DFT results

Ti3Co3Ge2Si (P-6, hexagonal), +2% biaxial strain in the (0001) plane
functional: DFT-PBE
atomic volume: 14 Å³/atom

CdAg (Pm-3m, cubic)
functional: PET-OMat-S (machine-learned potential)
atomic volume: 20 Å³/atom
experimental value: volume = 18.46 Å³/atom (diffraction)

CaF2-type FeSi2
functional: DFT-PBEsol
atomic volume: 13 Å³/atom
experimental value: FeSi2 (P4/mmm): volume = 12.47 Å³/atom (diffraction)

NbW3S7Se (Pm), +1.5% uniaxial strain along [010]
functional: GFN1-xTB (tight binding)
atomic volume: 17 Å³/atom

K3TaNb2O9 (Amm2), +1.5% biaxial strain in the (100) plane
functional: DFT-PBEsol
atomic volume: 13 Å³/atom

wurtzite CdS (P63mc, hexagonal)
functional: r²SCAN+D3(BJ)-ATM
atomic volume: 25 Å³/atom
experimental value: volume = 25.12 Å³/atom (diffraction)

BaCoSO (Cmcm)
functional: DFT-PBEsol
atomic volume: 18 Å³/atom

orthorhombic ZnGeN2
functional: DFT-PBEsol
atomic volume: 11 Å³/atom
experimental value: volume = 11.40 Å³/atom (diffraction)

Ge2Al2Te5 (P-3m1, trigonal)
functional: rev-vdW-DF2
atomic volume: 27 Å³/atom

HgCd3S2Se2 (P3m1, trigonal), +1% biaxial strain in the (0001) plane
functional: Stillinger-Weber (force field)
atomic volume: 27 Å³/atom

TaVN2 (P-6m2)
functional: SCAN
atomic volume: 10 Å³/atom

NaCl-type GaAs
functional: DFT-PBE
atomic volume: 20 Å³/atom
experimental value: GaAs (F-43m): volume = 22.59 Å³/atom (diffraction)

CdAlGaS4 (I-4), -3% biaxial strain in the (110) plane
functional: MACE-MPA-0 (machine-learned potential)
atomic volume: 22 Å³/atom

TaMoCo6 (P4/mmm), +4.5% biaxial strain in the (001) plane
functional: MACE-MPA-0 (machine-learned potential)
atomic volume: 12 Å³/atom

Sc3BBi (Pm-3m)
functional: MACE-MPA-0 (machine-learned potential)
atomic volume: 20 Å³/atom

CdSn2As2 (R-3m)
functional: DFT-PBEsol
atomic volume: 24 Å³/atom

BaSrW2O8 (I-4, tetragonal)
functional: DFT-PBEsol
atomic volume: 15 Å³/atom

TiIrO4 (I-4m2, tetragonal), +1% uniaxial strain along [110]
functional: DFT-PBE
atomic volume: 12 Å³/atom

InGaY2N4 (Pm)
functional: DFT-r2SCAN
atomic volume: 16 Å³/atom

rutile TaO2 (P42/mnm)
functional: DFT-PBEsol
atomic volume: 12 Å³/atom
experimental value: TaO2 (I41/a): volume = 11.31 Å³/atom (diffraction)

BaZrFe4P4 (C2/m, monoclinic), -0.8% biaxial strain in the (100) plane
functional: PET-OMat-S (machine-learned potential)
atomic volume: 15 Å³/atom

Na4BaS2Br2 (P4/mmm, tetragonal)
functional: DFT-PBEsol
atomic volume: 31 Å³/atom

face-centered cubic Ni
functional: CHGNet 0.3.0 (machine-learned potential)
atomic volume: 11 Å³/atom
experimental value: volume = 10.94 Å³/atom (293 K, diffraction)

ordered Ta0.5Nb0.5C (R-3m, rhombohedral), at 5 GPa
functional: PET-OMat-S (machine-learned potential)
atomic volume: 11 Å³/atom